DFT (r2SCAN) predicts that YZrW$_{4}$ (F$\bar{4}$3m) has an atomic volume of 19.2 Å3/atom. r2SCAN+rVV10 predicts that Na$_{2}$CeSbTe$_{4}$ (P2/m) has an atomic volume of 32.4 Å3/atom. DFT (r2SCAN) gives Sc$_{2}$Rh$_{3}$Pt$_{3}$ (Pmmm) an atomic volume of 15.2 Å3/atom. DFT (r2SCAN) gives orthorhombic gadolinium indate an atomic volume of 13.2 Å3/atom. In the lab, GdInO3 (P63cm) shows a volume of 14.27 Å³/atom (273 K, diffraction). r2SCAN+rVV10 gives Ag$_{4}$Br$_{2}$Cl$_{5}$ (P$\bar{1}$) an atomic volume of 25.4 Å3/atom. DFT (r2SCAN) gives Rb$_{2}$KHoF$_{6}$ (P2$_{1}$/c) an atomic volume of 19.6 Å3/atom. DFT (r2SCAN) predicts that MgPd2Cu (P4/mmm) has an atomic volume of 14.2 Å3/atom. r2SCAN+rVV10 predicts that Ce2Pb3Bi3 (Pmmm) has an atomic volume of 29.8 Å3/atom. DFT (r2SCAN) predicts that Hf$_{2}$Mn$_{3}$Si (P6$_{3}$/mmc) has an atomic volume of 15.1 Å3/atom. r2SCAN+rVV10 gives Cs$_{12}$O$_{3}$Cl$_{5}$ (P$\bar{6}$2m) an atomic volume of 37.8 Å3/atom. r2SCAN+rVV10 gives Cs$_{3}$K$_{3}$CaI$_{8}$ (R$\bar{3}$m) an atomic volume of 51.0 Å3/atom. r2SCAN+rVV10 gives C$_{12}$H$_{9}$Cl$_{2}$CuN$_{3}$S (Cc) an atomic volume of 10.9 Å3/atom. DFT (r2SCAN) predicts that Fe3Ni (I4/mmm) has an atomic volume of 11.7 Å3/atom. r2SCAN+rVV10 predicts that CuC$_{6}$N$_{2}$H$_{4}$SCl (Ima2) has an atomic volume of 11.6 Å3/atom. DFT (r2SCAN) predicts that Sc$_{2}$Pt$_{4}$GaAl (P$\bar{3}$m1) has an atomic volume of 17.0 Å3/atom. DFT (r2SCAN) gives NdMn$_{6}$Sn$_{6}$ (Immm) an atomic volume of 19.9 Å3/atom. DFT (r2SCAN) gives CaCu$_{4}$In$_{8}$ (I4/mmm) an atomic volume of 20.1 Å3/atom. DFT (r2SCAN) predicts that YbZr$_{2}$H$_{7}$ (I4mm) has an atomic volume of 8.9 Å3/atom. DFT (r2SCAN) gives Y$_{2}$Rh$_{6}$B (Fm$\bar{3}$m) an atomic volume of 15.1 Å3/atom. DFT (r2SCAN) predicts that UFeAl (Amm2) has an atomic volume of 17.4 Å3/atom. DFT (r2SCAN) gives La$_{3}$IrSi$_{3}$ (C2/m) an atomic volume of 23.8 Å3/atom. r2SCAN+rVV10 predicts that Rb3Nd2AcSe6 (C2/m) has an atomic volume of 33.4 Å3/atom. r2SCAN+U gives Sr$_{2}$CrUO$_{6}$ (P2$_{1}$/c) an atomic volume of 13.5 Å3/atom. r2SCAN+rVV10 gives AuGeSb (C2) an atomic volume of 24.3 Å3/atom.